Task: estimate the DFT-HSE06 result for zinc-blende gallium(III) antimonide (space group F-43m).
Answer: theoretical minimum direct energy gap 0.86 eV
As measured, GaSb (F-43m) has a band gap of 0.81 eV (zincblende, 4 K).

Task: estimate the r2SCAN with spin-orbit coupling result for Cs4TlPb2BiF12 (space group R-3).
Answer: VBM spin splitting (r2SCAN) 0.000 meV, VBM k-linear spin-splitting strength (r2SCAN+SOC) 0.00 eV Å, relative weight of the Rashba component in the r2SCAN valence-band-edge spin texture 0.00 %, r²SCAN spin-splitting energy ΔE at the CBM 0.000 meV and linear spin-splitting coefficient at the conduction band minimum (r2SCAN) 0.00 eV Å

Task: estimate the HSEsol result for NdTiSbO6 (space group P-1).
Answer: atomic volume 12.9 Å^3/atom

Q: What does HSE06 with spin-orbit coupling where it matters, averaged at 300 K, over all directions give for MgZn2BeTe4 (space group I-42m)?
A: The HSE06 mean hole effective mass mh* is 0.53 m0.

Task: estimate the r2SCAN+rVV10 result for Cs3SeS4 (space group C2).
Answer: theoretical density 3.80 g/cm^3, formation energy ΔEcp relative to the most competing phases 48 meV per atom and cohesive energy 3.09 eV atom⁻¹

Task: estimate the r2SCAN+U+rVV10 result for V2O5 (space group Pnma).
Answer: atomic volume 12.2 Å^3/atom
Experimentally, V2O5 (Pmmn) has a volume of 12.65 Å³/atom (diffraction).

Q: What does HSEsol give for BiCu16Zn8Si7Te31I (space group Cm)?
A: The formation enthalpy is -0.28 eV atom⁻¹.

Q: What does DFT-r2SCAN give for SrBiO3 (space group C2/m)?
A: The net magnetization is 0.00 Bohr magnetons per atom.

Task: estimate the HSE06+D3 result for lithium hexafluorobismuthate (LiBiF6) (space group R-3).
Answer: net magnetization 0.00 Bohr magnetons per atom

Q: What does G₀W₀@r2SCAN give for NaInGe2N4 (space group Pc) (against: water)?
A: The theoretical Eg (G0W0) is 2.83 eV.

Task: estimate the DFT-r2SCAN result for MgRh3Ga2 (space group P-3m1).
Answer: theoretical electronic band gap 0.00 eV

Task: estimate the HSE06+D3 result for Ga2SiTe (space group I-42d).
Answer: formation enthalpy -0.16 eV atom⁻¹

Task: estimate the r2SCAN+rVV10 result for CsHf12B16Sb8 (space group P-3m1).
Answer: formation enthalpy -0.81 eV atom⁻¹

Task: estimate the r2SCAN+rVV10 result for PdGaOsAsTe2 (space group P21/c).
Answer: atomic volume 20.3 Å^3/atom

Q: What does DFT-r2SCAN give for a (10-10)-oriented Ba6PdCu surface (space group P-31c)?
A: The workfunction is 2.33 eV.

Q: What does r2SCAN+rVV10 give for KB4N4 (space group R-3m)?
A: The atomic volume is 17.9 Å^3/atom.

Task: estimate the DFT-r2SCAN result for fluorite-type AuIn2.
Answer: theoretical density 9.99 g/cm^3, formation energy ΔEcp relative to the most competing phases -60 meV per atom, cohesive energy 3.05 eV atom⁻¹ and DOS at the Fermi level 0.33 per eV per atom
When it is measured, the density is 10.3 g/cm³.

Q: What does r2SCAN+rVV10 give for RbSc3O5 (space group C2/m)?
A: The theoretical electronic band gap is 3.46 eV.

Q: What does r2SCAN+rVV10 give for U3ScSb5 (space group P63/mcm) (remark: the magnetic order is undecided)?
A: The maximum magnetic moment on an individual atom is 2.49 μB, the saturation magnetization is 0.38 T, the abs(P(EF)) is 54 % and the energy gain of the FM state over the most stable alternative spin configuration is 0.0 meV per magnetic atom.

Task: estimate the r2SCAN+rVV10 result for CaSi2O5 (space group Pnma).
Answer: formation enthalpy -3.15 eV atom⁻¹
Measurements on CaSi2O5 (P-1) find a formation enthalpy of -2483 kJ/mol (by high-temperature oxide melt calorimetry).

Task: estimate the DFT-r2SCAN result for the (10-10) surface of BaAl2C2 (space group P-3m1).
Answer: surface formation energy 0.79 J m⁻²

Task: estimate the DFT-r2SCAN result for Fe3GaSi2 (space group P6/mmm).
Answer: average energy of a set of vacancies 2.20 eV

Q: What does BEEF-vdW give for Mo3NH3 (space group R-3m)?
A: The formation enthalpy is 0.02 eV atom⁻¹.

Task: estimate the DFT-r2SCAN result for BaSc35As25S10 (space group Pmmm).
Answer: elastic shear modulus 59 GPa and E-modulus 146 GPa

Task: estimate the DFT-r2SCAN result for Lu17Al15O48 (space group R-3).
Answer: theoretical density 7.55 g/cm^3, formation energy ΔEcp relative to the most competing phases 44 meV per atom and cohesive energy 6.89 eV atom⁻¹

Task: estimate the DFT-r2SCAN result for RhPdCu2ZnAl3 (space group R3m).
Answer: net magnetization 0.00 Bohr magnetons per atom

Task: estimate the r2SCAN+rVV10 result for CaLaMgFeO6 (space group Pc).
Answer: atomic volume 11.1 Å^3/atom

Q: What does DFT-r2SCAN give for a (01-18)-oriented Au5Zn surface (space group R32) (remark: perhaps lowered by a distortion)?
A: The surface formation energy is 0.88 J m⁻².

Q: What does DFT-r2SCAN give for ScPt3 (space group R-3m)?
A: The elastic shear modulus is 87 GPa and the E-modulus is 229 GPa.

Task: estimate the DFT-r2SCAN result for NaTaWS4 (space group Pmmn).
Answer: atomic volume 19.6 Å^3/atom

Q: What does DFT-r2SCAN give for a neutral O monovacancy in CsBa7Ir12O36(O2) (space group R3)?
A: The net magnetic moment of the vacancy supercell relative to the pristine supercell is 0.10 μB.

Q: What does DFT-HSE06 give for CsHf4O7N (space group C2/c)?
A: The theoretical electronic band gap is 5.31 eV.